First-principles data

With DSH, we obtain for wurtzite ZnTe (shear strain of +1.2% between the [11-20] and [0001] directions) a calculated band-gap energy of 2.5 eV. Measurements on ZnTe (P63mc) find a band gap of 2.3 eV (nanostructure, micro-photoluminescence of single nanowires at room temperature). Calculations on CdAgCuSiS2Te2 (C2, no. 5) with PET-OMat-S (machine-learned potential) (remark: without LO-TO splitting) yield a highest phonon wavenumber at q = 0 (without LO–TO splitting) of 425 cm^-1. Calculations on TlScCdF6 (P312) with r2SCAN yield a volume per atom of 18 Å³/atom. With LDA, we obtain for ordered Sc0.5Al0.5N (P2/m, no. 10) a formation energy per atom of -1.9 eV atom⁻¹. With r2SCAN, we obtain for Ba2AsTaO6 (Fm-3m, no. 225) (remark: without LO-TO splitting) a highest phonon wavenumber at q = 0 (without LO–TO splitting) of 775 cm^-1. Calculations on Ga3RuSr (I4mm, no. 107) with rev-vdW-DF2 (remark: doubtful: it includes the strain energy of another functional's geometry) yield a formation energy per atom of -0.3 eV atom⁻¹. With SevenNet-0 (machine-learned potential), we obtain for ordered AuAlSe1.5S0.5 (P1, no. 1) a bulk modulus B0 of 53 GPa. With r2SCAN, we obtain for ordered Ba0.75Sr0.25O (Pm-3m, no. 221) (shear strain of +1.5% between the [110] and [001] directions) (remark: without LO-TO splitting) a highest phonon wavenumber at q = 0 (without LO–TO splitting) of 235 cm^-1. Calculations on Mg3Cu2ZnO6 (Pm) with rVV10 yield a formation energy per atom of -1.9 eV atom⁻¹. With PET-OMat-S (machine-learned potential), we obtain for Ga7P3As2Sb2 (R3m, no. 160) (shear strain of +1.2% between the [11-20] and [0001] directions) (remark: without LO-TO splitting) a highest phonon wavenumber at q = 0 (without LO–TO splitting) of 348 cm^-1. With MACE-MPA-0 (machine-learned potential), we obtain for AgYSSe (Cmm2, no. 35) a volume per atom of 23 Å³/atom. With r2SCAN+SOC, we obtain for Sn6STe5 (P-3m1) (-4.5% biaxial strain in the (10-10) plane) a half-trace of the in-plane stress tensor (compression negative) of -3.450 GPa. With vdW-DF-C09, we obtain for Ru2LaGeP (I4mm, no. 107) ((001) biaxial strain, ε = +2%) an average DOS within approximately ±0.2 eV of the Fermi level of 0.417 states/eV per atom, an E(ε) − E(0) of 12.66 meV atom⁻¹ and a half-trace of the in-plane stress tensor (compression negative) of 5.795 GPa. With PBEsol+DMFT, we obtain for InMgRh2 (P4/mmm, no. 123) a maximum PM-phase persistent d-shell moment of 0.044 μB, a maximum equal-time d-shell moment of 1.081 μB and a quasiparticle mass enhancement 1/Z of 1.141. Calculations on AuLuO2 (P63/mmc, no. 194) with PBEsol (remark: without LO-TO splitting) yield a highest phonon wavenumber at q = 0 (without LO–TO splitting) of 689 cm^-1. Calculations on Hg3Ti2Hf (P4/mmm, no. 123) with vdW-DF3-opt2 yield an average DOS within approximately ±0.2 eV of the Fermi level of 0.796 states/eV per atom. With PBEsol, we obtain for AcScSeO6 (P312) a θD^el of 414.2 K. With r2SCAN, we obtain for Mg2Zn4S3Se3 (P2/m) a crystallographic density Dx of 4.904 g/cm3, a ⟨dNN⟩ of 2.551 angstrom, a length of lattice vector a of 6.416 angstrom, a unit-cell edge length b of 3.726 angstrom, a lattice parameter c of 9.112 angstrom and a lattice angle β of the conventional cell of 90.83 degrees. With PBEsol, we obtain for ordered Sc2Hf0.5Zr0.5Co3 (I4/mmm, no. 139) a lowest ω_opt(Γ) (< 0 if imaginary) of 85.98 cm^-1. With HSE06, we obtain for Ni2Zr2Y (I4/mmm, no. 139) a calculated band-gap energy of 0.0 eV. With PBE0-1/3, we obtain for ordered NaIn0.5Ga0.5Se2 (I-4, no. 82) (at 0.5 GPa) (remark: without LO-TO splitting) a highest phonon wavenumber at q = 0 (without LO–TO splitting) of 259 cm^-1. Calculations on WPt3In2 (P4/mmm) with PBEsol yield a bulk modulus B0 of 196 GPa. With HISS, we obtain for Ga4AlAs3Sb2 (R3m) (-1.2% biaxial strain in the (10-10) plane) a volume per atom of 24 Å³/atom. With r2SCAN+SOC, we obtain for Al4GaN2Sb3 (I-4m2, no. 119) an average DOS within approximately ±0.2 eV of the Fermi level of 0.345 states/eV per atom. Calculations on PtLa2Ge3 (Imm2, no. 44) with r2SCAN yield a lowest ω_opt(Γ) (< 0 if imaginary) of 30.97 cm^-1. With r2SCAN, we obtain for W6TiTa (P4/mmm, no. 123) a resistivity ρ at 300 K of 6 μΩ·cm. Calculations on Ti2VHfN4 (Cmmm, no. 65) with TM yield a formation energy per atom of -1.6 eV atom⁻¹. Calculations on ordered Al0.5Ga0.5 (R-3m, no. 166) with PBEsol yield a basal-plane resistivity due to electron-phonon scattering at 300 K of 5.582 μΩ·cm, a ρph(300 K) along c of 4.661 μΩ·cm, an electron-phonon coupling constant λ of 0.807 and an electronic mean free path at T = 300 K of 10.15 nm. With PBEsol, we obtain for HfZrCB (P4/mmm) an elastic stiffness constant C13 of 90.06 GPa, an elastic stiffness constant C33 of 438.3 GPa, an elastic stiffness constant C44 of 112.5 GPa, a Poisson's ratio (Hill) of 0.235, a longitudinal wave speed cL in a polycrystal of 6.456 km/s and a transverse acoustic velocity vT in polycrystalline form of 3.798 km/s. Calculations on Al2GaZnIr2Ti3 (Amm2, no. 38) with PBEsol yield a lowest ω_opt(Γ) (< 0 if imaginary) of 66.39 cm^-1, an electron-phonon coupling constant λ of 0.643 and an electronic mean free path at T = 300 K of 2.317 nm. Calculations on NbInO4 (P2/c, no. 13) (at 4 GPa) with r2SCAN+D3(BJ) yield a calculated minimum vertical band gap of 3.965 eV. With G0W0+BSE, we obtain for rock salt RbCl a binding energy of the first direct exciton of 1.093 eV, an optical gap (lowest bright exciton) of 6.921 eV and an index of refraction at 589 nm (excitons included) of 1.573. As measured, it has a refractive index of 1.49 (rocksalt, single crystal).